Calculations on tetragonal Ta4BaC6 in P4/mmm, #123 (+2% uniaxial strain along [110]) with SG4 yield a volume of 14.8 A^3/atom.

In the lab, Ba2Si3O8 (P21) shows a volume of 15.67 Å³/atom (diffraction). With DFT (PBEsol), we obtain for monoclinic dibarium trisilicate in C2/m, #12 a volume of 13.5 A^3/atom.

With DFT (r2SCAN), we obtain for orthorhombic Al2YLaO6 in Imm2, #44 (-1.6% uniaxial strain along [100]) a volume of 10.4 A^3/atom.

Calculations on tetragonal Ag6Ni in I4/mmm, #139 with MACE-MPA-0 (machine-learned potential) yield a volume of 17.0 A^3/atom.

With DFT (r2SCAN), we obtain for Sr2SiH8 in C2/m a volume of 13.0 A^3/atom.

With DFT (LDA), we obtain for cubic Co4RuNb in F-43m, #216 (+1.5% biaxial strain in the (111) plane) (remark: doubtful) a volume of 11.7 A^3/atom.

Measurements on ZnPo (F-43m) find a volume of 31.39 Å³/atom (diffraction). With DFT (r2SCAN), we obtain for cubic zinc polonide in F-43m, #216 a volume of 31.6 A^3/atom.

With optB88-vdW, we obtain for Ag5Li3 in P4/mmm (-1% biaxial strain in the (110) plane) a volume of 17.4 A^3/atom.

Calculations on monoclinic KRbTe5 in Cm, #8 with N12 yield a volume of 38.7 A^3/atom.

With DFT (PBEsol), we obtain for In6Rh2Pt in P-3m1 a volume of 20.8 A^3/atom.

With PET-OMat-S (machine-learned potential), we obtain for trigonal AlZnNi4Ti2 in P-3m1, #164 (-3.6% uniaxial strain along [1-100]) a volume of 13.1 A^3/atom.

Calculations on TiNbSb in I4/mmm with PET-OMat-S (machine-learned potential) yield a volume of 19.8 A^3/atom.

Calculations on ReWCr10 in P-1 (+3% biaxial strain in the (001) plane) with HSEsol yield a volume of 12.1 A^3/atom.

Calculations on cubic Pd7Zr in Fm-3m, #225 (at 3 GPa) with GFN1-xTB (tight binding) yield a volume of 16.3 A^3/atom.

Calculations on orthorhombic MgTa3N in Cmcm, #63 with MACE-MPA-0 (machine-learned potential) yield a volume of 15.7 A^3/atom.

Calculations on triclinic C6H6N2O2Te in P-1, #2 with r²SCAN+D3(BJ) yield a volume of 11.4 A^3/atom.